Within DFT-LDA, an isolated sheet of TiCl3 (titanous chloride) is found to have a largest spin moment on one atom of 0.755 μB.

Within DFT (r2SCAN), a sheet of CoI2 (on the lattice of FeI2) is found to have a largest spin moment on one atom of 2.509 μB.

Within PBE+U, Li2NiMn3O8 [#166] ((0001) plane strained biaxially by +1%) (remark: not the ground state) is found to have a largest spin moment on one atom of 2.871 μB. As measured, LiNi0.5Mn1.5O4 (P4332) has an ordered moment of 2.8 μB (for Mn, at 5 K, by neutron diffraction, on a powder).

Ti6Co7Ga16 [#225] was studied in DFT (PBE), where its largest spin moment on one atom equals 0.000 μB.

Within DFT (PBE), VHfCN [#123] (remark: doubtful) is found to have a largest spin moment on one atom of 0.222 μB.

NaV2O5 [#63] was studied in DFT (PBE), where its largest spin moment on one atom equals 0.622 μB.

A sheet of VS2 (+1% biaxial strain in its plane) was studied in hybrid DFT (HSE06), where its largest spin moment on one atom equals 1.067 μB.

NiO [R-3m] was studied in DFT (PBEsol), where its largest spin moment on one atom equals 1.339 μB. Experiment gives it an ordered moment of 2 μB (rhombohedral, for Ni, neutron diffraction).

Within LDA+U, NaFeO2 [C2/m] is found to have a largest spin moment on one atom of 4.190 μB. In experiments on NaFeO2 (β, Pna21), the ordered moment is 4.2 μB (for Fe, 290 K).

K3CoF6 (tripotassium hexafluorocobaltate) [#225] ((001) plane strained biaxially by +4.5%) was studied in DFT (PBEsol), where its largest spin moment on one atom equals 3.102 μB, its energy relative to the unstrained cell equals 13.05 meV/atom and its mean in-plane stress, positive in tension equals 3.177 GPa.

HfTiV2O8 [#35] ((010) plane strained biaxially by -1%) was studied in DFT (r2SCAN), where its largest spin moment on one atom equals 1.032 μB, its energy relative to the unstrained cell equals 5.809 meV/atom and its mean in-plane stress, positive in tension equals -7.221 GPa.

Tl6MnGe2F18 [#164] was studied in DFT (r2SCAN), where its largest spin moment on one atom equals 2.810 μB.

Hf9Cr4Co [#194] was studied in DFT (PBE), where its largest spin moment on one atom equals 0.120 μB.

Within DFT (r2SCAN), ilmenite TiFeO3 is found to have a largest spin moment on one atom of 3.680 μB. When it is measured, the ordered moment is 4 μB (for Fe, approximate, neutron diffraction).

Within HSEsol, Ca2HfRuO6 [#12] is found to have a largest spin moment on one atom of 1.218 μB.

Within MS2, an isolated sheet of VAsBr is found to have a largest spin moment on one atom of 0.871 μB.

Within MS2, a sheet of TiBr3 (+0.75% biaxial strain in its plane) is found to have a largest spin moment on one atom of 0.899 μB.

Within RPBE, CoSO4 [Cmcm] (+2.4% biaxial strain in the (100) plane) is found to have a largest spin moment on one atom of 2.581 μB. Experimentally, unstrained CoSO4 (α, Cmcm) has an ordered moment of 3.3 μB (for Co, 4.2 K).

Pb2TiTaO6 [P4/mmm] (+0.8% uniaxial strain along [110]) was studied in DFT-LDA (remark: doubtful), where its largest spin moment on one atom equals 0.000 μB.

Within DFT (PBEsol), Hf2TiVO8 [#6] is found to have a largest spin moment on one atom of 0.695 μB.

MgCo2O3 [P3m1] (at 16 GPa) was studied in DFT (PBE), where its largest spin moment on one atom equals 2.396 μB.

Within DFT (r2SCAN), Sr2CrGe2O8 [P4bm] is found to have a largest spin moment on one atom of 2.040 μB.

Within PBE+U, Sr6VMn3O14 [#38] is found to have a largest spin moment on one atom of 3.470 μB.

Mg4CdCuO6 [#10] was studied in DFT-LDA, where its largest spin moment on one atom equals 0.579 μB.